Calculated properties

tetragonal GeRh₂Zn (P4/mmm) by PBEsol+DMFT => long-time d-shell moment in the paramagnet (maximum over sites) 0.040 Bohr magnetons, largest instantaneous d-electron local moment 1.129 Bohr magnetons, quasiparticle mass renormalization 1.090
CdZn4S5 (Cm) by DD-r2SCANH => theoretical largest energy gap near the Fermi level 3.458 eV, theoretical HOMO-LUMO energy gap ΔE_HL 3.458 eV; vs experiment: CdZn4S5 (alloy, F-43m): band gap = 3.25 eV (film, 190 nm, optical absorption)
monoclinic Ca₂Rh₂Zn (C2/c), (100) slab, 14.1 Å thick layer by DFT (PBEsol) => surface energy 1.16 J/m^2
tetragonal AlFeLa₂O₆ (I4/m) by OFR2 (remark: not the ground state) => largest on-site spin moment 3.976 Bohr magnetons
Sc4InGa (Amm2) by MACE-MPA-0 (machine-learned potential) => cell volume per atom 22.1 Å3/atom
monoclinic Al₂GaIn₃P₆ (Cm) by DFT (PBEsol) => average electronic part of the relative permittivity 10.03, static refractive index n(0) averaged over directions 3.166
chalcopyrite copper aluminium disulphide, point defect As_Al, substitution level 1/8 by LC-ωPBE => theoretical largest energy gap near the Fermi level 6.229 eV, theoretical HOMO-LUMO energy gap ΔE_HL 6.229 eV; vs experiment: undoped CuAlS2 (I-42d): band gap = 3.45 eV
CaPd4P2 (P42/mnm), La substituting for Ca, 25% La by MS-B86bl => average DOS within approximately ±0.4 eV of the Fermi level 0.512 states/eV per atom
tetragonal Cu₂GeTe₄Zn (I4̄) by hybrid DFT (HSE06) => theoretical HOMO-LUMO energy gap ΔE_HL 0.695 eV
trigonal Bi₂PdPt (P3̄m1) by WC => average DOS within approximately ±0.4 eV of the Fermi level 0.479 states/eV per atom
AgCu₃Pd₂, (101)-cut slab, approx. thickness: 8 Å, orientation: {310} (parent cubic basis), substitution: Au for outermost Cu by DFT (LDA) => theoretical band gap E_g 0.00 eV
tetragonal CoMoRh₂ (I4/mmm), point defect V_Mo (q = 0), 32-atom host supercell, chemical potentials taken from the elemental phases by DFT (r2SCAN) => energy of formation 3.12 eV
monoclinic Ni₅O₈ (C2/m), (100) slab, 13.5 Å thick layer by vdW-DF2 (remark: not the ground state) => net spin moment 0.29 μB per atom
tetragonal AlCu₄Zn₄ (I4/mmm) by DFT (r2SCAN) => theoretical band gap E_g 0.00 eV
trigonal Pt₅S₃Se₅Te₂ (P3m1), point defect O_S (site 3 of 3), substitution level 1/9 by rVV10 => average DOS within approximately ±0.4 eV of the Fermi level 0.314 states/eV per atom
AlCaCu₂, (112̄0)-cut slab, approximately 10 Å thick, with Si on the outermost Al sites by DFT (PBEsol) => avg. NN distance r_NN 2.531 Å, vertical height h between the lowest and highest atoms 8.260 Å, d_NN between a substituted site and the rest of the film 2.356 Å
SrRuCoO6 (P312), neutral O interstitial, 27-atom cell by PBEsol+DMFT => long-time d-shell moment in the paramagnet (maximum over sites) 0.892 Bohr magnetons, largest instantaneous d-electron local moment 1.852 Bohr magnetons
AlB2-type tantalum diboride, point defect Sb_Ta, doped with 6.25% antimony by DFT (r2SCAN) => average DOS within approximately ±0.4 eV of the Fermi level 0.313 states/eV per atom
monoclinic Mo₂V₉ (C2/m), (110) slab, 4.0 Å thick layer by DFT (PBEsol) => surface energy 3.00 J/m^2
cubic Co₃MnSe₄ (P4̄3m), point defect Cr_Mn, substitution level 1/4 by DFT (PBEsol) => a 5.203 Å, average distance from the impurity site to the 10 nearest atoms 2.492 Å, relative change in mean atomic volume 0.636 %
beta-Hg (I4/mmm), neutral Hg interstitial, 32-atom cell by HSE12s (remark: doubtful) => average DOS within approximately ±0.4 eV of the Fermi level 0.241 states/eV per atom
tetragonal BaLi₂SiTe₄ (I4̄2m), (100) slab, 15.0 Å thick layer by HSEsol => theoretical lowest direct bandgap 1.738 eV
hexagonal Sc₅Sn₃ (P6₃/mcm) by DFT (PBEsol) => average DOS within approximately ±0.4 eV of the Fermi level 0.769 states/eV per atom
tetragonal CuIn₂PSe₂ (I4̄m2), (100) slab, 8.2 Å thick layer by HSE12 => VBM depth below vacuum 5.39 eV
tetragonal Pd₇Si₂Y (I4/mmm), (100) slab, 4.0 Å thick layer by hybrid DFT (HSE06) => theoretical band gap E_g 0.00 eV
SrCaAuAsO6 (Cm) by DFT (PBEsol) => cell volume per atom 12.8 Å3/atom
trigonal Bi₂Pb₂S₅ (P3̄m1) by rev-vdW-DF2 => cell volume per atom 26.2 Å3/atom
orthorhombic PdTa₂ (Fmmm), (100) slab, 12.7 Å thick layer by rev-vdW-DF2 => work function Φ 4.27 eV
SrMg2PtIn (I4mm), (100) surface, 6.6 Å film by hybrid DFT (HSE06) => work function Φ 3.33 eV
monoclinic CuLi₅O₄ (C2/m), (100) slab, 4.5 Å thick layer by hybrid DFT (HSE06) => VBM depth below vacuum 6.57 eV
NbW2S3Se3 (P3m1), V substituting for Nb, 1 in 4 by HSE06+D3(BJ) => average DOS within approximately ±0.4 eV of the Fermi level 0.077 states/eV per atom, electron spin polarization in an energy window around E_F -58.92 %, total spin moment m_s of the cell 3.719 Bohr magnetons, largest on-site spin moment 1.503 Bohr magnetons
monoclinic Si₄Ti₃Zr₂ (P2₁/c) by MACE-MPA-0 (machine-learned potential) => ΔH_f -0.93 eV atom⁻¹